{"compound": "BeMgS₂", "space_group": "No. 122", "method": "r²SCANh", "volume [Å³/atom]": 18.1}
{"compound": "CrAlCoBSe₆", "space_group": "No. 2", "method": "r²SCAN+rVV10", "volume [Å³/atom]": 19.9}
{"compound": "TiRhCuAgO₄", "space_group": "No. 129", "method": "r²SCAN+U", "enthalpy of formation [eV per atom]": -1.32}
{"compound": "Rh₂Mg₃Sb₄", "space_group": "No. 146", "method": "r²SCAN+rVV10", "enthalpy of formation [eV per atom]": -0.45}
{"compound": "ordered In₀.₂₅Al₀.₇₅N", "space_group": "No. 33", "method": "DFT (r2SCAN)", "crystal density [g/cm^3]": 4.55, "E_hull (compound itself excluded from the hull) [meV/atom]": 19, "cohesive energy per atom [eV per atom]": 5.27}
{"compound": "Cr₂InBS₆", "space_group": "No. 12", "method": "r²SCAN+rVV10", "maximum local magnetic moment [μB]": 2.74, "μ_0M_s [T]": 0.00, "energy gain of the FM state over the most stable alternative spin configuration [meV per magnetic atom]": -5}
{"compound": "Y₂C (diyttrium carbide)", "space_group": "No. 164", "method": "DFT (r2SCAN)", "enthalpy of formation [eV per atom]": -0.40}
{"compound": "HgGeSb₂", "space_group": "No. 122", "method": "r²SCAN+rVV10", "volume [Å³/atom]": 31.0}
{"compound": "GaFeMg", "space_group": "No. 91", "method": "DFT (r2SCAN)", "net spin moment [μB per atom]": 0.00}
{"compound": "ScGaO", "space_group": "P-3", "method": "DFT (r2SCAN)", "enthalpy of formation [eV per atom]": -2.27}
{"compound": "AuSr₃PO₂", "space_group": "No. 147", "method": "DFT (r2SCAN)", "enthalpy of formation [eV per atom]": -1.95}
{"compound": "WIn₂CuO₄", "space_group": "No. 2", "method": "DFT (r2SCAN)", "enthalpy of formation [eV per atom]": -1.49}
{"compound": "Li₂FeVP₄O₁₄", "space_group": "No. 1", "method": "r²SCAN+U", "shear modulus [GPa]": 48, "Young's modulus (Y) [GPa]": 117}
{"compound": "WMn₂O₅", "space_group": "No. 12", "method": "r²SCAN+U", "crystal density [g/cm^3]": 6.01, "E_hull (compound itself excluded from the hull) [meV/atom]": 89}
{"compound": "Co₂GeTe₅", "space_group": "No. 194", "method": "r²SCAN+rVV10", "remark": "the magnetic order is undecided", "net spin moment [μB per atom]": 0.00}
{"compound": "InMgAsTe", "space_group": "No. 31", "method": "r²SCAN+rVV10", "volume [Å³/atom]": 30.5}
{"compound": "Os₂PdO₆", "space_group": "No. 71", "method": "hybrid DFT (HSE06)", "theoretical minimum vertical gap between the valence and conduction bands [eV]": 0.95}
{"compound": "Ni₅N", "space_group": "No. 87", "method": "DFT (r2SCAN)", "bulk elastic modulus [GPa]": 211}
{"compound": "Cd4GeTe6", "space_group": "Cc", "method": "HSE06+D3", "volume [Å³/atom]": 31.1}
{"compound": "Gd₃O₄", "space_group": "No. 164", "method": "DFT (r2SCAN)", "remark": "the magnetic order is undecided", "maximum local magnetic moment [μB]": 7.61, "μ_0M_s [T]": 0.15, "spin polarization ratio at the Fermi energy (absolute value) [%]": 0.00, "energy gain of the FM state over the most stable alternative spin configuration [meV per magnetic atom]": -6}
{"compound": "NiCo₃Ta₂ (112̄6)", "space_group": "No. 166", "method": "DFT (r2SCAN)", "workfunction [eV]": 4.34}
{"compound": "Mn₂TaTi", "space_group": "No. 225", "method": "DFT-PBEsol", "bulk elastic modulus [GPa]": 228}
{"compound": "Al₂Te₂S", "space_group": "No. 9", "method": "r²SCAN+rVV10", "theoretical minimum vertical gap between the valence and conduction bands [eV]": 2.01}
{"compound": "TaNiN₂", "space_group": "No. 166", "method": "DFT (r2SCAN)", "volume [Å³/atom]": 12.3}
{"compound": "Y₁₀O₁₀Te₃SCl₂", "space_group": "No. 160", "method": "r²SCAN+rVV10", "enthalpy of formation [eV per atom]": -3.34}
{"compound": "MgBa₃Te₄", "space_group": "No. 62", "method": "DFT (r2SCAN)", "crystal density [g/cm^3]": 4.76, "E_hull (compound itself excluded from the hull) [meV/atom]": 75, "cohesive energy per atom [eV per atom]": 3.89}
{"compound": "Al₅PdCu₄O₁₀", "space_group": "No. 12", "method": "PBEsol+DMFT at 600 K, paramagnetic", "DMFT mass enhancement": 1.29, "Sommerfeld coefficient γ per formula unit from DMFT [mJ/(mol K²)]": 21.8, "max. local √⟨m_z²⟩ (DMFT) [μB]": 0.80, "maximum persistent local moment μ_loc (one Cartesian component, paramagnetic DMFT) [μB]": 0.26, "paramagnetic DMFT band gap [eV]": 0.0}
{"compound": "AlPt₂Li (101̄)", "space_group": "No. 4", "method": "DFT (r2SCAN)", "workfunction [eV]": 3.40}
{"compound": "GaGeBi2", "space_group": "R-3m", "method": "r²SCAN+rVV10", "theoretical energy gap [eV]": 0.00}
{"compound": "NbTi₃Ge₂", "space_group": "No. 6", "method": "DFT (r2SCAN)", "net spin moment [μB per atom]": 0.00}
{"compound": "Al₂BeLa₄SiO₁₂", "space_group": "No. 139", "method": "hybrid DFT (HSE06)", "crystal density [g/cm^3]": 6.67, "E_hull (compound itself excluded from the hull) [meV/atom]": 113}
{"compound": "MgB₄ (magnesium tetraboride)", "space_group": "No. 62", "method": "DFT (r2SCAN)", "volume [Å³/atom]": 8.9, "experiment": "volume = 9.04 Å³/atom (diffraction)"}